Computed values

[PBEsol] CuAlTe2 (P3m1), substitutional Cl impurity at the Te site (next to 3 Al and 1 Cu), 5.56% Cl-doped: a = 4.234 Å, unit cell dimension c = 6.946 Å, mean dopant-site bond length (CN = 4) = 2.889 Å, lattice volume change on a per-atom basis = 0.248 %
[LDA] alpha-Bi2Pd(110) surface, d_slab = 8.2 Å (remark: doubtful: it includes the strain energy of another functional's geometry): surface energy σ = 0.9 J m-2
[r²SCAN] ordered Mg0.25Zn0.75S (P3m1), neutral vacant Mg site, 32-atom supercell (remark: doubtful: the moment doesn't fit the electron count, so bands are partly filled on this k-mesh): total spin moment per cell = 1.564 μ_B, maximum spin magnetic moment on a single atom = 0.240 μ_B
[PBEsol] Cd2AsCl(11-20) surface (R3m), d_slab = 4.4 Å: ionization energy = 5.6 eV
[SCAN] Al2CS (R3m), neutral vacant Al site (3-fold site), 28-atom supercell: total spin moment per cell = 3 μ_B, maximum spin magnetic moment on a single atom = 0.380 μ_B
[HSE06@PBE] MoSTe (R3m): theoretical smallest direct gap = 1.884 eV
[SevenNet-l3i5 (machine-learned potential)] Hf2TiSnO8 (Immm), neutral vacant O site (next to 2 Hf and 1 Sn), 24-atom supercell, referenced to the pure elements: E_f = 4.9 eV
[r²SCAN] CoCu2(110) surface (C2/m), d_slab = 4.7 Å: total magnetic moment per atom = 0.7 μ_B/atom
[LDA] Sn2GePb (P3m1), (11-20) surface, 6.9 Å film: work function = 4.6 eV
[r²SCAN+rVV10] NaMgF3 (Pnma): theoretical energy gap = 8.1 eV
[vdW-DF] TaVP2 (Imm2) (remark: doubtful): N(E) within ~0.2 eV of E_F = 0.231 states/eV per atom
[vdW-DF2] graphite (C) (P63/mmc): cell volume per atom = 9 Å3/atom; vs expt.: volume 8.82 Å³/atom (diffraction)
[HSE03] wurtzite MgO(10-10) surface, d_slab = 11.4 Å: ionization energy = 6.4 eV; vs expt.: MgO (Fm-3m): ionisation energy 9.1 eV (UPS)
[PBEsol] Sc3In2N5 (C2/m), (100) surface, 9.3 Å film: theoretical energy gap = 0.1 eV
[PBEsol] FeB(001) surface (Pnma), d_slab = 7.9 Å: N(E) within ~0.2 eV of E_F = 0.664 states/eV per atom, spin polarization near the Fermi level = -42.64 %, maximum spin magnetic moment on a single atom = 1.837 μ_B
[revPBE] WSSe (R3m), sheet, 2 layers (remark: doubtful): E_vac − E_CBM = 3.1 eV
[PBEsol] AuCuAl2 (P21/m), (100) surface, 6.2 Å film: mean nearest-neighbour (NN) spacing = 2.497 Å, separation of the film's two opposite outermost atomic planes = 4.479 Å, minimum interatomic distance = 2.476 Å
[WC] zinc-blende Si0.5Ge0.5 (F-43m): arithmetic mean of the Voigt and Reuss shear moduli = 55.83 GPa, E_VRH = 136.4 GPa, mixing enthalpy (reference states: Si and Ge, both in space group Fd-3m) = 26.48 meV atom⁻¹, Poisson's ratio (Hill) = 0.222, longitudinal wave speed c_L in a polycrystal = 6.327 km s⁻¹, transverse acoustic velocity v_T in polycrystalline form = 3.783 km s⁻¹
[AM05] GeSi2(001) surface (C2/c), 12.9 Å slab, dangling bonds saturated with H: theoretical energy gap = 0.7 eV
[PET-OMat-S (machine-learned potential)] L10 NiPd (remark: doubtful: the cell and its end members may not have kept one structure): mixing enthalpy (reference states: Ni and Pd, both in space group Fm-3m) = 23.01 meV atom⁻¹
[PBE] TiNbSi2(100) surface (Immm), d_slab = 3.6 Å: surface energy σ = 1.9 J m-2
[PBEsol] ordered In0.25Ga0.5Al0.25Sb(11-20) surface (R3m), d_slab = 4.4 Å: surface energy σ = 0.4 J m-2
[PBE] HfWO4 (P4/mmm) (remark: doubtful: it includes the strain energy of another functional's geometry): E_form = -2.4 eV atom⁻¹
[PBE] SnGe (F-43m), (110) surface, 4.4 Å film, hydrogen-capped: theoretical smallest direct gap = 1.685 eV